First-principles data

With MS-PBEl, we obtain for Ga<sub>2</sub>InNSb<sub>2</sub> in No. 8 (remark: doubtful: it includes the strain energy of another functional's geometry) a formation energy of 0.1 eV/atom.
With HSE06, we obtain for NaCuMnSe2 in Cm a calculated band gap of 1.8 eV.
With SevenNet-l3i5+D3(BJ) (machine-learned potential), we obtain for NbO<sub>4</sub>Rb<sub>3</sub> in No. 121 a bulk modulus of 34 GPa.
Calculations on Ga<sub>2</sub>In in No. 139 with PET-OMat-S (machine-learned potential) yield a volume of 22 Å³/atom.
With WC, we obtain for Hf5Mn4Cu in P4/mmm a density of states within about 0.2 eV of the Fermi level of 1.067 states/eV per atom, a spin polarisation near the Fermi level of -31.47 % and a largest spin moment on one atom of 0.818 μB.
With PBEsol+DMFT, we obtain for CoNiP<sub>4</sub>V<sub>2</sub> in No. 164 a largest lasting moment of a d shell in the paramagnet of 0.154 μB, a largest instantaneous moment of a d shell of 1.818 μB and a mass enhancement of the quasiparticles of 1.209.
Calculations on Pd<sub>7</sub>Sn in No. 225 with PBEsol yield a density of states within about 0.2 eV of the Fermi level of 1.190 states/eV per atom.
Calculations on Zr6GeP2 in P-62m with r²SCAN+SOC yield a volume of 19 Å³/atom.
In the lab, C5H14ClN3 (P21/c) shows a volume of 8.96 Å³/atom (143 K, diffraction). Calculations on C<sub>5</sub>H<sub>14</sub>ClN<sub>3</sub> in No. 14 with r²SCAN+D3(BJ) yield a volume of 9 Å³/atom.
With PET-OMat-S (machine-learned potential), we obtain for barium molybdate in No. 88 (under 16 GPa pressure) a volume of 14 Å³/atom.
Calculations on Pb<sub>3</sub>Se<sub>4</sub>Sn in No. 12 (under 2 GPa pressure) with MS0 (remark: doubtful: the gap is so narrow that the bands may be crossed or inverted) yield a calculated smallest direct gap of 0.045 eV.
With HSE06, we obtain for Ca3Au2Zn2Sb4 in P-3m1 (-2.4% biaxial strain in the (0001) plane) a calculated band gap of 0.0 eV.
Calculations on Au<sub>2</sub>Ba in No. 191 (in the unit cell of BaGe<sub>2</sub>) with SOGGA11 yield a bulk modulus of 50 GPa.
With GFN1-xTB (tight binding), we obtain for C<sub>4</sub>Ge<sub>5</sub>Si in No. 44 a volume of 15 Å³/atom.
Calculations on AlGa<sub>6</sub>PSb<sub>6</sub> in No. 44 (-1% (001) biaxial strain) with r2SCAN (remark: doubtful) yield a mean electron effective mass of 0.06 m_e.
With r²SCAN+D3(BJ), we obtain for MgO<sub>6</sub>Sn<sub>5</sub> in No. 99 (+2% (001) biaxial strain) a hole mass (harmonic mean over directions) of 1.506 m_e, an energy relative to the unstrained cell of 7.546 meV/atom and a mean in-plane stress, positive in tension of 3.566 GPa.